Within GGA-PBEsol, cubic K2ReCl6 is found to have a V/N of 25.7 Å3/atom. In the lab, it shows a volume of 26.64 Å³/atom (diffraction). AuNiPdSn (No. 156) (+1.2% equibiaxial strain in (11-20)) was studied in PET-MAD-S 1.6 (machine-learned potential), where its V/N equals 18.3 Å3/atom. Within MACE-MPA-0 (machine-learned potential), Si3N2P2 (No. 6) is found to have a V/N of 14.0 Å3/atom. PdCo (No. 156) was studied in GGA-PBE, where its V/N equals 13.3 Å3/atom. β-Co (ferromagnetic order) was studied in DFT-LDA, where its V/N equals 10.1 Å3/atom. Measurements on Co (Fm-3m) find a volume of 11.17 Å³/atom (diffraction). orthorhombic perovskite LaYO3 was studied in PET-OMat-S (machine-learned potential), where its V/N equals 15.5 Å3/atom. YScN2 (Cm) was studied in PET-OMat-S (machine-learned potential), where its V/N equals 13.2 Å3/atom. Within GGA-PBEsol, Na4CuPdF8 (No. 2) (+0.8% equibiaxial strain in (100)) is found to have a V/N of 12.9 Å3/atom. KLaTi2O6 (I-42m) was studied in PET-OMat-S (machine-learned potential), where its V/N equals 12.2 Å3/atom. BiAs6 (No. 12) was studied in GGA-PBEsol, where its V/N equals 21.4 Å3/atom. Within r²SCAN, Ag3CuAl8 (No. 21) (-0.8% equibiaxial strain in (001)) is found to have a V/N of 16.5 Å3/atom. VMoCSi (P3m1) was studied in DFT-LDA, where its V/N equals 11.5 Å3/atom. Pd3Ni4Ge4Si (I4mm) was studied in r²SCAN, where its V/N equals 13.7 Å3/atom. Within SevenNet-0 (machine-learned potential), Li2SeO (P-6m2) (remark: doubtful: it relaxed to a cell whose proportions differ from the given one's by over 8%) is found to have a V/N of 13.4 Å3/atom. PdMg (No. 123) was studied in PET-OMAD-S (machine-learned potential), where its V/N equals 15.5 Å3/atom. Measurements on PdMg (Pm-3m) find a volume of 15.78 Å³/atom (diffraction). Li4SnS3O (No. 36) was studied in SevenNet-l3i5 (machine-learned potential), where its V/N equals 17.7 Å3/atom. Within GGA-PBE, aurostibite (AuSb2) is found to have a V/N of 26.0 Å3/atom. Measurements on it find a volume of 24.60 Å³/atom (diffraction). Within GGA-PBE, CsCl-type YZn is found to have a V/N of 22.7 Å3/atom. Experimentally, YZn (Pm-3m) has a volume of 22.90 Å³/atom (diffraction). Within GGA-PBE, Zn7S2Se5 (No. 160) (uniaxial [0001] strain of +0.75%) is found to have a V/N of 22.7 Å3/atom. Within MACE-MPA-0 (machine-learned potential), YSc3AlInN6 (No. 25) (uniaxial [100] strain of -1.6%) is found to have a V/N of 11.7 Å3/atom. Within MEAM (force field), Mn2Fe2CoNi3 (P4mm) is found to have a V/N of 11.5 Å3/atom. HfZrTi4N6 (No. 12) (uniaxial [001] strain of +2.4%) was studied in r²SCAN, where its V/N equals 10.4 Å3/atom. Mn3CuAu2Sn2 (No. 38) was studied in vdW-DF-C09, where its V/N equals 16.1 Å3/atom. Ba2HfSi2O8 (P4bm) was studied in MACE-MPA-0 (machine-learned potential), where its V/N equals 15.8 Å3/atom. Within GGA-PBE, MgZn7O8 (Pm) (+0.8% uniaxial strain along [010]) is found to have a V/N of 12.3 Å3/atom. Ba3ZrTi2O9 (No. 25) (at a pressure of 10 GPa) was studied in SevenNet-l3i5 (machine-learned potential), where its V/N equals 13.3 Å3/atom. ZrN (No. 194) (starting from the P-3m1 structure) was studied in LAK, where its V/N equals 12.4 Å3/atom. In experiments on ZrN (Fm-3m), the volume is 11.99 Å³/atom (diffraction). Within PET-MAD-S 1.6 (machine-learned potential), Ni2Ag3Cu2Ga (No. 47) (at a pressure of 6 GPa) is found to have a V/N of 13.1 Å3/atom. Within GGA-PBE, RuCoSi4 (No. 166) (at a pressure of 6 GPa) is found to have a V/N of 13.5 Å3/atom. Within GGA-PBEsol, Sb3N5 (No. 63) (uniaxial [001] strain of -1.2%) is found to have a V/N of 13.7 Å3/atom. Zr2Ag (I4/mmm) (at 6 GPa) was studied in GGA-PBEsol, where its V/N equals 19.5 Å3/atom. Experiment gives Zr2Ag (I4/mmm) at ambient pressure a volume of 21.08 Å³/atom (diffraction). Within GGA-PBEsol, Sc2In3AlN6 (Pmm2) (at 2 GPa) is found to have a V/N of 11.4 Å3/atom.